Calculated properties

According to DFT-r2SCAN, Ca4TiN4 (P-1) has a cell volume per atom of 15.7 Å³/atom. Experimentally, it has a volume of 15.77 Å³/atom (diffraction).

According to DFT-r2SCAN, Co7Ni (P-6m2) has a compression modulus of 227 GPa.

At the DFT-r2SCAN level, Cu6Te2Se (P-3m1) shows a cell volume per atom of 18.6 Å³/atom.

According to DFT-HSE06, BaSrLaAlS5 (Ima2) has a magnetic moment of 0.00 μ_B/atom.